Simulation summary

We ran r2SCAN meta-GGA on GaAl2PSb2 (space group Imm2) and found that its cell volume per atom is 26.0 A^3/atom. When silver manganese chromium sulfide (Ag2MnCr2S6) (space group C2/m) is calculated with GGA-PBEsol, the cell volume per atom is 19.7 A^3/atom. When lutetium ruthenium germanide (Lu3Ru2Ge3) (space group Cmcm) is calculated with GGA-PBEsol, the cell volume per atom is 18.5 A^3/atom. We ran HSE06 hybrid DFT on CaMgCu4Si2Se6Te2 (space group Cm) and found that its cell volume per atom is 24.1 A^3/atom. We ran r2SCAN+rVV10 on Pt2TeSCl4 (space group P1) and found that its cell volume per atom is 23.8 A^3/atom. When ScGaIn2N4 (space group Pm) is calculated with r2SCAN meta-GGA, the cell volume per atom is 14.2 A^3/atom. We ran r2SCAN meta-GGA on cesium palladium selenide (Cs2PdSe2) (space group Pbam) and found that its cell volume per atom is 32.8 A^3/atom. When VWAsP (space group Pmn21) is calculated with SevenNet-0 (machine-learned potential), the cell volume per atom is 15.4 A^3/atom. When InSbTe2S (space group Cm) is calculated with DFT-LDA, the cell volume per atom is 28.2 A^3/atom. We ran r2SCAN-L on hafnium telluride (HfTe4) (space group P4/mcc) and found that its cell volume per atom is 32.3 A^3/atom. When HfZrSSe3 (space group Cm) is calculated with r2SCAN+D3(BJ), the cell volume per atom is 24.7 A^3/atom. When potassium osmium fluoride (KOsF6) (space group R-3) is calculated with vdW-DF-C09, the cell volume per atom is 14.3 A^3/atom. When it is measured, the volume is 15.14 Å³/atom (diffraction). We ran PET-OMat-S (machine-learned potential) on the Fe-Co-Pt-Ni compound Fe3CoPtNi (space group Amm2) and found that its cell volume per atom is 12.2 A^3/atom. When RuCo3 (space group P-3m1) is calculated with SevenNet-0 (machine-learned potential), the cell volume per atom is 12.0 A^3/atom. We ran MACE-MPA-0 (machine-learned potential) on PrNi5 (space group P6/mmm) and found that its cell volume per atom is 14.2 A^3/atom. In experiments on it, the volume is 14.17 Å³/atom (diffraction). We ran r2SCAN+D3(BJ) on FeC6Sn2N6 (space group P-3) and found that its cell volume per atom is 15.7 A^3/atom.